{"formula": "CoFeLi2O4", "sg": "R-3m, No. 166", "xc": "AM05", "remark": "doubtful: the cells may be in different spin or electronic states, so their differences needn't come from the stated change", "net spin moment [μB/atom]": 0.12}
{"formula": "MoNi6Ba4O16", "sg": "Fmm2, No. 42", "xc": "r2SCAN meta-GGA", "net spin moment [μB/atom]": 0.00}
{"formula": "Mn2Na2K4O7", "sg": "P2_1/c, No. 14", "xc": "PBE+U", "net spin moment [μB/atom]": 0.00}
{"formula": "CoMnGeO4", "sg": "C2/m, No. 12", "xc": "PBE+U", "net spin moment [μB/atom]": 0.00}
{"formula": "MnSr2O3F", "sg": "P4/nmm, No. 129", "xc": "PBE+U", "net spin moment [μB/atom]": 0.57}
{"formula": "Ni2PtPd", "sg": "Cmmm, No. 65", "xc": "DFT-LDA", "net spin moment [μB/atom]": 0.50}
{"formula": "Ni9Pt2Fe", "sg": "Cmmm, No. 65", "case": "+4.5% biaxial strain in the (001) plane", "xc": "DFT (PBEsol)", "net spin moment [μB/atom]": 0.81}
{"formula": "SbVSe4", "sg": "P-6m2, No. 187", "case": "-2% biaxial strain in the (0001) plane", "xc": "PBE+D3(BJ)", "net spin moment [μB/atom]": 0.15}
{"formula": "Co2Na2K4O5", "sg": "P4_2/mnm, No. 136", "xc": "r2SCAN meta-GGA", "net spin moment [μB/atom]": 0.00}
{"formula": "lithium vanadium disulfide", "sg": "C2/m, No. 12", "xc": "DFT (PBEsol)", "net spin moment [μB/atom]": 0.00}
{"formula": "CsCl-type FeV", "case": "-1.5% biaxial strain in the (001) plane", "expt.": "unstrained FeV (Pm-3m): saturation moment per atom 0.41 μB (saturation magnetisation)", "xc": "r2SCAN meta-GGA", "remark": "doubtful", "net spin moment [μB/atom]": 0.39}
{"formula": "Fe2Co3Ag3", "sg": "P4mm", "case": "+1.5% uniaxial strain along [001], other dimensions held", "xc": "DFT-LDA", "net spin moment [μB/atom]": 1.23}
{"formula": "bcc iron", "expt.": "saturation moment per atom 2.2 μB (bulk)", "xc": "RPBE", "net spin moment [μB/atom]": 2.23}
{"formula": "RuCo", "sg": "R-3m, No. 166", "case": "on the lattice of CoFe", "xc": "DFT (PBEsol)", "net spin moment [μB/atom]": 0.00}
{"formula": "TiBiRu2O6", "sg": "R3", "xc": "DFT (PBEsol)", "net spin moment [μB/atom]": 0.10}
{"formula": "V2LaCsO7", "sg": "P4/mmm, No. 123", "xc": "r2SCAN meta-GGA", "net spin moment [μB/atom]": 0.00}